{"formula": "Sc4CuAuZnAl", "sg": "R3m", "case": "1 + 1 superlattice", "xc": "MACE-MPA-0 (machine-learned potential)", "compression modulus [GPa]": 76}
{"formula": "Gd2VAsO8", "sg": "Pmma, orthorhombic", "case": "m/n superlattice, m = 2, n = 2", "xc": "GGA-PBEsol", "compression modulus [GPa]": 132}
{"formula": "BaPd2Ga", "sg": "R-3m", "xc": "SevenNet-0 (machine-learned potential)", "compression modulus [GPa]": 57}
{"formula": "cesium gold copper selenide Cs2AuCuSe2", "sg": "C2/m, monoclinic", "xc": "PET-OMat-S+D3(BJ) (machine-learned potential)", "compression modulus [GPa]": 16}
{"formula": "ZrSnS2TeSe", "sg": "Pc, monoclinic", "case": "m/n superlattice, m = 2, n = 2", "xc": "SevenNet-l3i5 (machine-learned potential)", "compression modulus [GPa]": 28}
{"formula": "cubic perovskite YAlO3", "sg": "Pm-3m, cubic", "xc": "SevenNet-l3i5 (machine-learned potential)", "compression modulus [GPa]": 199, "measured": "YAlO3 (Pnma): bulk modulus = 204 GPa (room-temperature measured value quoted from Poirier)"}
{"formula": "intermetallic BaNi2Ga", "sg": "R-3m, rhombohedral", "xc": "SevenNet-0 (machine-learned potential)", "compression modulus [GPa]": 52}
{"formula": "Sc6BC", "sg": "P2/c, monoclinic", "case": "m/n superlattice, m = 2, n = 2", "xc": "PET-OMat-S (machine-learned potential)", "compression modulus [GPa]": 57}
{"formula": "wurtzite ZnO", "sg": "P63mc, hexagonal", "xc": "LDA", "compression modulus [GPa]": 158, "measured": "bulk modulus = 144 GPa (wurtzite, Voigt average from measured single-crystal stiffnesses)"}
{"formula": "intermetallic Ir2CoNi", "sg": "I-4m2, tetragonal", "xc": "GGA-PBEsol", "compression modulus [GPa]": 326}
{"formula": "Cu4Ge2TeSSe4", "sg": "Cm", "case": "1 + 1 superlattice", "xc": "PET-OMat-S (machine-learned potential)", "compression modulus [GPa]": 59}
{"formula": "rubidium potassium barium phosphide RbKBa2P2", "sg": "P-4m2, tetragonal", "case": "m/n superlattice, m = 1, n = 1", "xc": "PET-OMat-S (machine-learned potential)", "compression modulus [GPa]": 24}